compound; symmetry; lab value; functional; result
Li₃Y₂BiSe₆; C2/m, monoclinic; -; HSE06; theoretical band gap 2.9 eV
HfZn₄; Imma, orthorhombic; -; r²SCAN; "absorption of a small sphere in water (400 to 700 nm) 16 μm²/μm³; absorption of a small sphere in water (700 to 1350 nm) 4.8 μm²/μm³"
C20H10N4O4; Cmce; -; HSE06; theoretical band gap 2.5 eV
Ba₂PbB₂S₆; C2/m, monoclinic; -; r2SCAN+rVV10 shifted to the HSE06 gap; "theoretical onset above band gap 1.01 eV; onset of direct absorption at 10 per μm 3.27 eV; direct absorption at 589 nm 0.00 per μm; efficiency of an ideal solar cell 0.5 μm thick by direct absorption 3.1 %"
BaYFe₂O₅; Pmma, orthorhombic; -; r2SCAN+U; "shear modulus 62.3 GPa; Young's modulus 163 GPa; Poisson ratio 0.31; density 5.91 g/cm³; hydrostatic bulk modulus 136 GPa; universal anisotropy index 1.0"
Ba₂CuAu₆Bi; C2/m, monoclinic; -; r²SCAN; "colour CIELAB (L*) 80; colour CIELAB (a*) 0.00; colour CIELAB (b*) 6; colour CIELAB (C*) 6"
ScVRu₂; P4/mmm, tetragonal; -; r²SCAN; energy of formation -0.5 eV per atom
Ca₂Ni₁₂P₇; P-6, hexagonal; -; r²SCAN; "interband ε2 (3 eV) 8.5; interband ε2 (5 eV) 6.7"
TbRh₂Ge₂; I4/mmm, tetragonal; -; r²SCAN; "electrons per atom (filled shells, Ge 4p) 2.8; band centre from the Fermi level (filled shells, Ge 4p) -3.99 eV"
Cr₅Te₈; P-3m1, trigonal; CrTe1.6 (alloy, C2/m): saturation moment per atom = 0.9231 μB (saturation magnetization); r2SCAN with spin–orbit coupling; "magnetic anisotropy constant 0.11 MJ/m³; magnetic anisotropy energy 0.043 meV per magnetic atom; spin magnetisation 0.51 T"
KTi₂SbO₆; C2/c, monoclinic; -; r²SCAN; "mean Bader charge (K) 0.86 e; mean Bader charge (Ti) 2.25 e; mean Bader charge (Sb) 2.00 e; mean Bader charge (O) -1.23 e"
Sb₃O(PO₄)₃; P2₁/m, monoclinic; -; r²SCAN; "electrons per atom (filled shells, O 2p) 5.0; band centre from the valence band top (filled shells, O 2p) -4.29 eV"